Compound; Symmetry; System; Method; Volume per atom [Å³ per atom]; experiment
VWS3Se; P3m1; -; HSE06+D3(BJ); 17.1; -
LaSc5O9; Cm, No. 8; -; PET-MAD-S 1.6 (machine-learned potential); 12.0; -
Na2TiTeO6; R3, No. 146; (0001) plane strained biaxially by -2.4%; MACE-MPA-0 (machine-learned potential); 12.4; -
PbMg4SeTe4; I4/mmm, No. 139; at 6 GPa; SCAN+rVV10; 24.2; -
Zn2HgSe2Te; Cm, No. 8; -; LDA; 25.6; -
Ag2HgSiO4; Pmn21, No. 31; -; MACE-MPA-0 (machine-learned potential); 15.1; -
Hg7Se6Te; R3m, No. 160; at 2 GPa; SevenNet-0+D3(BJ) (machine-learned potential); 29.2; -
HfTaPdSb3; I212121, No. 24; -; LDA; 20.3; -
W4CuGa; I422; -; MACE-MPA-0 (machine-learned potential); 14.8; -
RaAuSeF; P4/nmm; -1.5% biaxial strain in the (110) plane; HSE06; 23.3; -
HgPt3Al8; Pm-3m, No. 221; -; LDA; 17.5; -
MgZn4Al2; C2/m, No. 12; -; PET-OMAD-S (machine-learned potential); 16.0; -
CaPtAsN; P4/nmm, No. 129; -; PET-OMat-S (machine-learned potential); 17.5; -
RbMgCl3; Pm-3m; +1% biaxial strain in the (110) plane; PBEsol+D3; 24.6; unstrained RbMgCl3 (P63/mmc): volume 25.54 Å³/atom (diffraction)
W3Nb; Pmm2, No. 25; -; r2SCAN; 16.6; -
Zr3AgZn2; P4/mmm, No. 123; -; SevenNet-l3i5 (machine-learned potential); 19.3; -
baddeleyite-type NbNO; P21/c; -; HSE06; 10.6; volume 10.65 Å³/atom (diffraction)
Zn3GaAlO6; R3m, No. 160; -; HISS; 10.7; -
In3Ga2AsSb4; R3m; -0.75% uniaxial strain along [0001]; r2SCAN; 31.2; -
Li5PS; P4/mmm, No. 123; +1.6% axial strain in the [001] direction; vdW-DF-cx; 14.4; -
Ta2PdSb3; P-4m2, No. 115; -; r2SCAN; 20.4; -
Ta2NbSi; Ama2, No. 40; -; PBEsol; 16.3; -
WTaGe2Si2; Cm, No. 8; -; SevenNet-0 (machine-learned potential); 15.2; -
TiTa3Si2; Fmm2, No. 42; (001) plane strained biaxially by +1.5%; PBEsol; 15.9; -
NaSr2SbO; P4/mmm, No. 123; -; PBEsol; 24.0; -
L21 MnRh2Al; -; -; r2SCAN; 13.6; -
La3RhZn2; P4/mmm; -; PET-MAD-S 1.6 (machine-learned potential); 24.8; -
TbRu2B2; I4/mmm; -1% uniaxial strain along [110]; r2SCAN; 14.6; -
Sc2TiN3; Immm, No. 71; -; BEEF-vdW; 10.8; -
Ta4ZrNbW2Co4; Amm2, No. 38; (001) plane strained biaxially by -0.75%; PET-OMAD-S (machine-learned potential); 14.9; -
CsCP; R3m, No. 160; -; r2SCAN; 41.6; -
TiPd2; I4/mmm, No. 139; -; LAK; 16.2; -